We ran DFT (LDA) on tetragonal AlMn2V (I4/mmm, tetragonal) (remark: doubtful) and found that its mean density of states in a window of roughly ±0.4 eV centred on EF is 0.863 states/eV per atom, its near-EF spin polarization is -7.02 % and its maximum site-projected spin moment is 2.968 μ_B. When AlMn2V (Fm-3m) is measured, the ordered moment is 1.5 μB (for Mn, give or take 0.3, by neutron diffraction).

When MgBiSbF12 (P1) (+1.5% biaxial strain in the (001) plane) is calculated with rMS-RPBEl, the computed E_gap is 3.31 eV.

When orthorhombic ordered Hg0.75Zn0.25Te (Amm2, orthorhombic) (under 2 GPa pressure) is calculated with Stillinger-Weber (force field), the V/N is 31.0 A^3/atom.

We ran DFT-r2SCAN on trigonal CN2Ta2Zr (P3m1, trigonal) (remark: without LO-TO splitting) and found that its maximum zone-center phonon frequency (no LO-TO splitting) is 624 1/cm.